Calculated properties

crystal & symmetry & case & method & remark & result & experimental value \\
\hline
Pd$_2$NiZn & Pmm2, No. 25 & - & DFT-LDA & - & lattice parameter a 2.703 Å; b-axis length 4.163 Å; c 4.566 Å; theoretical density 10.89 g/cm3; avg. NN distance r$_{NN}$ 2.576 Å & - \\
lithium disilicate & Ccc2, No. 37 & ε$_{biax}$ = +3% in the (001) plane & DFT (PBEsol) & - & lattice parameter a 6.008 Å; b-axis length 15.13 Å; c 4.709 Å; theoretical density 2.328 g/cm3; avg. NN distance r$_{NN}$ 1.702 Å; smallest first-neighbour distance of silicon 1.603 Å & Li2Si2O5 (Ccc2): a = 5.807, b = 14.582, c = 4.773 Å (293 K, diffraction, on the paper's own axes); unstrained Li2Si2O5 (orthorhombic, Ccc2): density = 2.454 g/cm³ \\
KSc3VP4 & P-43m & - & DFT-LDA & - & lattice parameter a 6.145 Å; theoretical density 2.496 g/cm3; avg. NN distance r$_{NN}$ 2.462 Å; smallest first-neighbour distance of scandium 2.561 Å; distance from scandium to the furthest atom in its first coordination sphere 2.561 Å & - \\
RuCoPdSi6 & I4mm & +3.6% biaxial strain in the (110) plane & DFT (PBE) & - & lattice parameter a 3.826 Å; c 18.62 Å; theoretical density 5.316 g/cm3; avg. NN distance r$_{NN}$ 2.405 Å; smallest first-neighbour distance of ruthenium 2.462 Å; distance from ruthenium to the furthest atom in its first coordination sphere 2.502 Å & - \\
Cd$_2$SeTe & R3m, No. 160 & - & DFT (PBE) & - & lattice parameter a 4.536 Å; c 44.39 Å; theoretical density 5.434 g/cm3; avg. NN distance r$_{NN}$ 2.745 Å; smallest first-neighbour distance of cadmium 2.682 Å; distance from cadmium to the furthest atom in its first coordination sphere 2.863 Å & - \\
CsCl-type MgAu & - & - & DFT (PBEsol) & - & lattice parameter a 3.256 Å; theoretical density 10.64 g/cm3; avg. NN distance r$_{NN}$ 2.820 Å; smallest first-neighbour distance of gold 2.820 Å; distance from gold to the furthest atom in its first coordination sphere 2.820 Å & a = 3.266 Å (CsCl type (B2)) \\
Al$_2$InGaO$_6$ & P$\bar{3}$m1, No. 164 & +1.5% uniaxial deformation along [0001] & DFT-LDA & - & lattice parameter a 3.127 Å; c 11.91 Å; theoretical density 5.507 g/cm3; avg. NN distance r$_{NN}$ 1.908 Å; smallest first-neighbour distance of gallium 2.048 Å; distance from gallium to the furthest atom in its first coordination sphere 2.048 Å & - \\
magnesium fluoride & Pa$\bar{3}$, No. 205 & P = 5 GPa & DFT (PBEsol) & - & lattice parameter a 4.873 Å; theoretical density 3.576 g/cm3; avg. NN distance r$_{NN}$ 1.991 Å; smallest first-neighbour distance of magnesium 1.991 Å; distance from magnesium to the furthest atom in its first coordination sphere 1.991 Å; volume strain ε$_V$ -4.014 % & MgF2 (P42/mnm) at ambient pressure: density = 3.18 g/cm³ (Irtran-1) \\
LaAl$_3$C$_3$ & P6$_3$/mmc, No. 194 & P = 3 GPa & DFT (PBEsol) & - & lattice parameter a 3.449 Å; c 17.72 Å; theoretical density 4.654 g/cm3; avg. NN distance r$_{NN}$ 2.118 Å; smallest first-neighbour distance of carbon 1.988 Å; distance from carbon to the furthest atom in its first coordination sphere 2.099 Å & - \\
Ta$_2$NbW$_2$C$_5$ & R$\bar{3}$m, No. 166 & P = 2.5 GPa & DFT (PBEsol) & - & lattice parameter a 3.105 Å; c 38.08 Å; theoretical density 13.83 g/cm3; avg. NN distance r$_{NN}$ 2.183 Å; smallest first-neighbour distance of niobium 2.222 Å; distance from niobium to the furthest atom in its first coordination sphere 2.222 Å & - \\
Sc2O3 & Pna21 & - & r2SCAN meta-GGA & - & lattice parameter a 5.404 Å; b-axis length 9.172 Å; c 9.941 Å; theoretical density 3.718 g/cm3; avg. NN distance r$_{NN}$ 2.011 Å; minimum nearest-neighbour distance for Sc 1.960 Å & Sc2O3 (cubic, Ia-3): density = 3860 kg/m³ \\
SnSiO4 & P21/c & -1.2% biaxial strain in the (001) plane & r2SCAN meta-GGA & - & lattice parameter a 5.205 Å; b-axis length 4.483 Å; c 5.306 Å; theoretical density 6.058 g/cm3; avg. NN distance r$_{NN}$ 1.814 Å; smallest first-neighbour distance of oxygen 1.727 Å & - \\
SbNbSe4 & Cmmm & - & DFT (PBE) & - & lattice parameter a 9.223 Å; b-axis length 9.348 Å; c 3.822 Å; theoretical density 5.348 g/cm3; avg. NN distance r$_{NN}$ 2.623 Å & - \\
Cs2SnClI5 & I4mm & at 4 GPa & DFT (PBE) & - & lattice parameter a 7.798 Å; c 10.83 Å; theoretical density 5.320 g/cm3; avg. NN distance r$_{NN}$ 2.991 Å; smallest first-neighbour distance of cesium 3.862 Å; distance from cesium to the furthest atom in its first coordination sphere 3.902 Å & - \\
potassium tetrafluorogallate & I$\bar{4}$m2, No. 119 & - & r2SCAN meta-GGA & - & lattice parameter a 7.360 Å; c 3.456 Å; theoretical density 3.279 g/cm3; avg. NN distance r$_{NN}$ 1.950 Å & - \\
CaLa$_4$HgSe$_8$ & I$\bar{4}$, No. 82 & - & DFT (PBE) & - & lattice parameter a 8.991 Å; c 9.301 Å; theoretical density 6.308 g/cm3; avg. NN distance r$_{NN}$ 2.954 Å & - \\
Y$_3$Ni$_6$Si$_2$ & Im$\bar{3}$m, No. 229 & +2.4% uniaxial deformation along [111] & DFT (PBE) & - & lattice parameter a 8.827 Å; theoretical density 6.523 g/cm3; avg. NN distance r$_{NN}$ 2.518 Å; smallest first-neighbour distance of silicon 2.394 Å; distance from silicon to the furthest atom in its first coordination sphere 2.444 Å & - \\
HfVS$_4$ & - & two-dimensional crystal & DFT (PBEsol) & - & lattice parameter a 3.392 Å; b-axis length 5.890 Å; avg. NN distance r$_{NN}$ 2.401 Å; vertical distance between the top and bottom atoms 2.961 Å & - \\
Li2NiMn3O8 & R-3m & -0.5% biaxial strain in the (0001) plane & DFT (PBE) & not the ground state & lattice parameter a 5.742 Å; c 14.55 Å; theoretical density 4.380 g/cm3; avg. NN distance r$_{NN}$ 1.926 Å; smallest first-neighbour distance of manganese 1.907 Å; distance from manganese to the furthest atom in its first coordination sphere 1.947 Å & - \\
NbMo2S3Se3 & P3m1 & - & PBE+D3(BJ) & - & lattice parameter a 3.267 Å; c 18.16 Å; theoretical density 6.113 g/cm3; avg. NN distance r$_{NN}$ 2.463 Å & - \\
ZrSiC$_2$ & R3m, No. 160 & - & DFT (PBEsol) & - & lattice parameter a 3.284 Å; c 16.88 Å; theoretical density 4.529 g/cm3; avg. NN distance r$_{NN}$ 1.969 Å & - \\
HfZr$_2$TiO$_8$ & Pmm2, No. 25 & P = 5 GPa & DFT-LDA & - & lattice parameter a 3.474 Å; b-axis length 6.947 Å; c 5.037 Å; theoretical density 7.334 g/cm3; avg. NN distance r$_{NN}$ 1.983 Å; smallest first-neighbour distance of zirconium 1.981 Å & - \\
Zn$_5$Se$_4$Te & I$\bar{4}$m2, No. 119 & - & DFT (PBE) & - & lattice parameter a 4.127 Å; c 29.04 Å; theoretical density 5.172 g/cm3; avg. NN distance r$_{NN}$ 2.511 Å & - \\
MgCd$_3$ZnTe$_5$ & Cm, No. 8 & ε$_{biax}$ = -1% in the (001) plane & r2SCAN meta-GGA & - & lattice parameter a 14.96 Å; b-axis length 4.508 Å; c 11.20 Å; theoretical density 5.327 g/cm3; avg. NN distance r$_{NN}$ 2.742 Å; smallest first-neighbour distance of magnesium 2.773 Å & - \\
Fe3Ni3C2 & C2 & -1.5% uniaxial strain along [001] & DFT (PBEsol) & - & lattice parameter a 7.844 Å; b-axis length 4.597 Å; c 4.241 Å; theoretical density 7.985 g/cm3; avg. NN distance r$_{NN}$ 1.876 Å; smallest first-neighbour distance of iron 1.875 Å & - \\
BaCeNCl$_3$ & Ima2, No. 46 & - & DFT (PBE) & - & lattice parameter a 6.222 Å; b-axis length 6.837 Å; c 14.83 Å; theoretical density 4.188 g/cm3; avg. NN distance r$_{NN}$ 2.677 Å; smallest first-neighbour distance of nitrogen 2.119 Å & - \\
LiBaH3 & Pm-3m & - & DFT (PBEsol) & - & lattice parameter a 3.958 Å; theoretical density 3.945 g/cm3; avg. NN distance r$_{NN}$ 2.143 Å & a = 4.023 Å (inverse cubic perovskite, 298 K, XRD), density = 3.756 g/cm³ (perovskite, X-ray powder diffraction) \\
MoWS$_4$ & P$\bar{6}$m2, No. 187 & ε$_{biax}$ = -0.5% in the (0001) plane & PBE+D3(BJ) & - & lattice parameter a 3.136 Å; c 12.14 Å; theoretical density 6.555 g/cm3; avg. NN distance r$_{NN}$ 2.400 Å; smallest first-neighbour distance of tungsten 2.404 Å; distance from tungsten to the furthest atom in its first coordination sphere 2.404 Å & - \\
Pb$_3$ZrTi$_2$O$_9$ & P4mm, No. 99 & - & DFT (PBE) & - & lattice parameter a 3.916 Å; theoretical density 7.299 g/cm3; avg. NN distance r$_{NN}$ 2.034 Å & - \\
beta-calcium & - & - & r2SCAN meta-GGA & - & lattice parameter a 4.430 Å; theoretical density 1.532 g/cm3; avg. NN distance r$_{NN}$ 3.836 Å & a = 4.47 Å (bcc, phase stable above 464 C), density = 1.52 g/cm³ (bcc, 753 K) \\
Ti3MoAl8 & Imm2 & -2% uniaxial strain along [100] & DFT (PBEsol) & - & lattice parameter a 3.831 Å; b-axis length 3.951 Å; c 24.21 Å; theoretical density 4.127 g/cm3; avg. NN distance r$_{NN}$ 2.676 Å; smallest first-neighbour distance of aluminum 2.627 Å & - \\
ZrTi3O8 & C222 & -0.8% uniaxial strain along [001] & DFT (PBE) & - & lattice parameter a 5.467 Å; b-axis length 10.04 Å; c 5.412 Å; theoretical density 4.056 g/cm3; avg. NN distance r$_{NN}$ 1.954 Å; smallest first-neighbour distance of titanium 1.926 Å & - \\